DFT results

hexagonal BaScBO₃F₂ (space group No. 190); SevenNet-0 (machine-learned potential); shear modulus (Hill average): 21.15 GPa; Young's modulus (Hill average): 56.18 GPa; elastic constant C11: 92.17 GPa; elastic constant C12: 65.91 GPa; elastic constant C13: 28.34 GPa; elastic constant C33: 76.02 GPa
trigonal InB₃N₄ (space group No. 156); PBEsol; density of states within about 0.2 eV of the Fermi level: 0.163 states/eV per atom
orthorhombic TiPdGe₂ (space group No. 31); PBE; formation energy: -0.37 eV per atom
monoclinic lanthanum lutetium oxide (space group No. 11); PBEsol+D3(BJ); computed smallest direct gap: 4.004 eV [experimental value: LaLuO3 (perovskite, Pnma): optical gap = 5.6 eV]
Ga2NP (space group P3m1), on the lattice of Al2NP; PBEsol; density of states within about 0.2 eV of the Fermi level: 0.079 states/eV per atom
Mg2ZrSiO6 (space group R3); SevenNet-0 (machine-learned potential); bulk modulus: 143 GPa
hexagonal Sc₂Fe₃Ga (space group No. 194); PET-OMat-S (machine-learned potential); elastic constant C44: 46.34 GPa; Poisson's ratio (Hill average): 0.247; longitudinal speed of sound in a polycrystal: 5.266 km/s; transverse speed of sound in a polycrystal: 3.052 km/s; elastic Debye temperature: 410.9 K
triclinic TiSi₂GeO₈ (space group No. 2), on the lattice of SnSi2GeO8; GW (G0W0 from PBE); computed smallest direct gap: 3.562 eV
hexagonal vanadium diboride, +0.8% uniaxial strain along [1-100]; PET-OMat-S (machine-learned potential); energy relative to the unstrained cell: 0.963 meV/atom; uniaxial stress, positive in tension: 4.851 GPa
ZnNi2O4 (space group Fd-3m), spins ferromagnetic; PBEsol; net magnetic moment: 0.28 μB per atom
tetragonal Hf₂PdH₂ (space group No. 139); LDA; computed band gap: 0.00 eV
monoclinic Mo₂SiGe₃ (space group No. 6), at 5 GPa; TPSS; density of states within about 0.4 eV of the Fermi level: 0.124 states/eV per atom
trigonal Na₂LiF₃ (space group No. 164), -2% biaxial strain in the (0001) plane; r²SCAN; computed band gap: 7.60 eV
Tl2TeCl6 (space group Fm-3m), +2% uniaxial strain along [001], other dimensions held; PET-MAD-S 1.6 (machine-learned potential); energy relative to the unstrained cell: 0.898 meV/atom; uniaxial stress, positive in tension: 0.491 GPa
monoclinic zirconia (space group No. 14), +1.5% biaxial strain in the (001) plane; HSE06@PBE; computed smallest direct gap: 5.520 eV [experimental value: unstrained ZrO2 (monoclinic, P21/c): smallest direct gap = 5.3 eV (electron energy loss spectroscopy)]
MgCdGa4O8 (space group F-43m), +1% uniaxial strain along [110]; MACE-MPA-0 (machine-learned potential); energy relative to the unstrained cell: 0.593 meV/atom; uniaxial stress, positive in tension: 1.672 GPa
gahnite (zinc aluminate); PBEsol (remark: doubtful); hole mass (harmonic mean over directions): 0.872 m_e
ZrSnSSe3 (space group P3m1), +2% biaxial strain in the (0001) plane; HSE06; computed band gap: 0.97 eV
WC-type niobium nitride; PBEsol; density of states within about 0.2 eV of the Fermi level: 0.117 states/eV per atom; energy relative to the wurtzite structure: -451.5 meV/atom
Ga3P2Sb (space group P3m1); PBE+D3(BJ); bulk modulus: 70 GPa
tetragonal CeAgCuGe₂ (space group No. 119), +0.5% biaxial strain in the (001) plane; PBE (remark: doubtful); density of states within about 0.2 eV of the Fermi level: 1.559 states/eV per atom; spin polarisation near the Fermi level: 78.36 %
monoclinic Al₄N₃P (space group No. 6), +1.5% biaxial strain in the (001) plane; HSE06@PBE; computed band gap: 1.43 eV
cubic CePdSn (space group No. 216); PBEsol; lowest optical phonon at the zone centre (negative if imaginary): 119.8 cm⁻¹
α-silicon nitride, -1% biaxial strain in the (0001) plane; GFN1-xTB (tight binding); volume: 11.3 Å³ per atom [experimental value: unstrained Si3N4 (P31c): volume = 10.49 Å³/atom (diffraction)]